DFT results

At the HSE06 level, Sc3Si2N3O4 (I-4m2) shows a theoretical band gap of 2.67 eV.
At the PBEsol level, cristobalite-type boron arsenate (+1.5% biaxial strain in the (110) plane) shows a lattice constant a of 4.535 Å, a lattice constant c of 6.915 Å, a density of 3.498 g/cm³, a mean distance to the nearest neighbour of 1.515 Å, a shortest distance from O to its first shell of neighbours of 1.476 Å and a longest distance from O to its first shell of neighbours of 1.476 Å. When unstrained BAsO4 (I-4) is measured, the density is 3.64 g/cm³. When unstrained BAsO4 (tetragonal, I-4) is measured, a = 4.467, c = 6.79 Å.
According to SCAN, h-boron nitride (P6_3/mmc, #194) has a theoretical smallest direct gap of 4.037 eV. In the lab, BN (hexagonal (layered), P63/mmc) shows a smallest direct gap of 6.42 eV (film, 300 K, photocurrent excitation spectroscopy).
According to r²SCAN, Rh3Si2 (P-3m1, #164) (+2% biaxial strain in the (0001) plane) has a density of states within about 0.2 eV of the Fermi level of 0.226 states/eV per atom, an energy relative to the unstrained cell of 11.56 meV/atom and a mean in-plane stress, positive in tension of 6.661 GPa.
At the PET-MAD-S 1.6 (machine-learned potential) level, W2Mo (P-3m1) (+3% biaxial strain in the (0001) plane, other dimensions held) shows a lowest optical phonon at the zone centre (negative if imaginary) of 147.5 cm⁻¹.
At the PET-MAD-S 1.6+D3(BJ) (machine-learned potential) level, WSSe (P-3m1, #164) shows a volume of 19.3 Å³/atom.
At the SevenNet-l3i5 (machine-learned potential) level, Hf2Ni2GeSi3 (Pm, #6) (remark: doubtful: it relaxed to a cell whose proportions differ from the given one's by over 8%) shows a volume of 15.7 Å³/atom.
At the WC level, a nanosheet of TaVS2Se2 (remark: doubtful) shows a density of states within about 0.2 eV of the Fermi level of 0.449 states/eV per atom.
According to PBE+U, K6MnO4 (P6_3mc, #186) has a volume of 19.9 Å³/atom.
According to PBEsol, trimolybdenum phosphide (Mo3P) (I-42m, #121) has a lattice constant a of 9.737 Å, a lattice constant c of 4.800 Å, a density of 9.306 g/cm³ and a mean distance to the nearest neighbour of 2.452 Å. As measured, Mo3P (I-42m) has a = 9.794, c = 4.827 Å (α-V3S type) and a density of 9.07 g/cm³ (tetragonal).
According to LDA, Tl (P63/mmc) (at 4.5 GPa) has a resistivity times mean free path, ρλ (in the basal plane) of 11.43 10⁻¹⁶ Ω m² and a resistivity times mean free path, ρλ (along c) of 8.065 10⁻¹⁶ Ω m².
At the WC level, RuCo3Si4 (R3, #146) (remark: doubtful: differences from other cells or methods may come from unequal k-meshes, smearings or other settings) shows a magnetic moment of 0.09 μB/atom.
At the PBE+D2 level, a nanosheet of SiPH6F (remark: doubtful) shows an electron affinity of 2.33 eV.
At the PBEsol level, HgSnN2 (R3m, #160) (+2.4% uniaxial strain along [11-20]) shows a lattice constant a of 3.554 Å, a lattice constant c of 17.58 Å, a density of 8.838 g/cm³, a mean distance to the nearest neighbour of 2.104 Å, a shortest distance from N to its first shell of neighbours of 2.025 Å and a longest distance from N to its first shell of neighbours of 2.376 Å.
According to LDA, pyrochlore lanthanum dititanate (Fd-3m, #227) (+0.5% uniaxial strain along [110]) has an energy relative to the unstrained cell of 0.257 meV/atom and a uniaxial stress, positive in tension of 1.310 GPa.
According to LAK, wurtzite silicon carbide (+0.75% biaxial strain in the (0001) plane) has a volume of 10.6 Å³/atom. Experimentally, unstrained SiC (P63mc) has a volume of 10.34 Å³/atom (diffraction).